Computed values

Task: estimate the vdW-DF2 result for AgGeYb [P6̄2m].
Answer: formation energy from the elements -0.40 eV/atom

Q: What does BLYP give for In₂O₁₆Rb₂Te₆ [P1̄]?
A: The formation energy from the elements is -1.25 eV/atom.

Task: estimate the B3LYP result for CsLu₇S₁₁ [Cmce].
Answer: formation energy from the elements -2.31 eV/atom

Task: estimate the rev-vdW-DF2 result for ScAu [Pm-3m].
Answer: formation energy from the elements -0.85 eV/atom
As measured, it has a formation enthalpy of -152 kJ/mol.

Q: What does GGA-PBEsol give for rock-salt CaO [Fm-3m]?
A: The formation energy from the elements is -3.06 eV/atom.
In experiments on it, the formation enthalpy is -635 kJ/mol (298 K, Kubaschewski thermochemical tables).

Q: What does r2SCAN+rVV10 give for Ba2YInSe5 [Cmc21]?
A: The formation energy from the elements is -1.94 eV/atom.

Task: estimate the OFR2 result for antifluorite Na₂Te.
Answer: formation energy from the elements -1.00 eV/atom
Experiment gives it a formation enthalpy of -351.3 kJ/mol (298 K).

Q: What does GGA-PBEsol give for ISSc [Pmmn]?
A: The formation energy from the elements is -1.67 eV/atom.

Q: What does LDA give for C15 Cr₂Zr [Fd3̄m]?
A: The formation energy from the elements is -0.03 eV/atom.

Q: What does BEEF-vdW, with its ensemble's spread give for FeB-type HfSi [Pnma]?
A: The formation energy from the elements is -0.79 eV/atom.
When it is measured, the formation enthalpy is -142 kJ/mol, or -0.737 eV/atom (298 K).

Task: estimate the PET-OMat (a learned potential that was trained on PBE), at its own relaxed structure and not DFT's result for zinc-blende InP [F-43m].
Answer: formation energy from the elements -0.23 eV/atom
As measured, it has a formation enthalpy of -88.7 kJ/mol (298 K).

Q: What does r2SCAN+rVV10, corrected for spin-orbit coupling give for CsOs2O6 [Fd-3m]?
A: The formation energy from the elements is -1.40 eV/atom.

Q: What does r2SCANh give for BaNd2ZnO5 [I4/mcm]?
A: The formation energy from the elements is -3.06 eV/atom.

Task: estimate the HSE06 result for cubic AgCl₆Cs₂Sb.
Answer: formation energy from the elements -1.38 eV/atom

Q: What does OFR2 give for frohbergite (FeTe₂)?
A: The formation energy from the elements is -0.22 eV/atom.
Experiment gives FeTe2 (Pnnm) a formation enthalpy of -17.2 kcal/mol, or -0.249 eV/atom (298 K).

Q: What does revPBE give for B2 ScAg [Pm-3m]?
A: The formation energy from the elements is -0.28 eV/atom.
When it is measured, the formation enthalpy is -0.272 eV/atom.

Q: What does rev-vdW-DF2 give for B2 GaNi?
A: The formation energy from the elements is -0.34 eV/atom.
Experiment gives GaNi (Pm-3m) a formation enthalpy of -91 kJ/mol (B2).

Task: estimate the B3LYP result for CaC2-type KO₂.
Answer: formation energy from the elements -0.92 eV/atom
In the lab, it shows a formation enthalpy of -284.93 kJ/mol (298 K).

Task: estimate the LDA result for Ga₃Rh [P4₂/mnm].
Answer: formation energy from the elements -0.43 eV/atom
As measured, it has a formation enthalpy of -179 kJ/mol (by direct synthesis calorimetry).

Q: What does r2SCAN+rVV10 give for RhSi [P21/c]?
A: The formation energy from the elements is -0.83 eV/atom.
In experiments on RhSi (P213), the formation enthalpy is -122.17 kJ/mol.

Q: What does vdW-DF-cx give for NiTi austenite?
A: The formation energy from the elements is -0.37 eV/atom.
In the lab, it shows a formation enthalpy of -15.9 kcal/mol (CsCl type, 298 K).

Task: estimate the rVV10 result for Cr₃Si [Pm3̄n].
Answer: formation energy from the elements -0.28 eV/atom
Experimentally, it has a formation enthalpy of -30 kcal/mol (298 K).

Task: estimate the r2SCAN+rVV10 result for trippkeite (As₂CuO₄).
Answer: formation energy from the elements -1.16 eV/atom

Task: estimate the vdW-DF3-opt2 result for omeiite (As₂Os) [Pnnm].
Answer: formation energy from the elements -0.19 eV/atom

Task: estimate the r2SCANh result for Cl₄Te [C2/c].
Answer: formation energy from the elements -0.71 eV/atom
In the lab, it shows a formation enthalpy of -326.4 kJ/mol (298 K).

Task: estimate the r2SCAN+D3 result for AlB2-type B₂Ti.
Answer: formation energy from the elements -1.15 eV/atom
Measurements on it find a formation enthalpy of -1.01 eV/atom (298 K).

Task: estimate the PBE+U result for Al₂MnO₄ spinel [Fd3̄m].
Answer: formation energy from the elements -2.97 eV/atom
When it is measured, the formation enthalpy is -2100.4 kJ/mol, or -3.1099 eV/atom (cubic, 298 K).

Task: estimate the GGA-PBE result for chalcopyrite AgAlSe₂ [I4̄2d].
Answer: formation energy from the elements -0.62 eV/atom

Q: What does HSE06 give for cubic Br₆Rb₂Te?
A: The formation energy from the elements is -1.13 eV/atom.

Task: estimate the revPBE+D3 result for MnGeAs2 [I-42d].
Answer: formation energy from the elements -0.02 eV/atom

Q: What does GGA-PBE give for Mg3Sb2 [P-3m1]?
A: The formation energy from the elements is -0.38 eV/atom.
In experiments on it, the formation enthalpy is -68 kcal/mol.

Task: estimate the r2SCAN, corrected for spin-orbit coupling result for stibiocolumbite (NbO₄Sb).
Answer: formation energy from the elements -2.30 eV/atom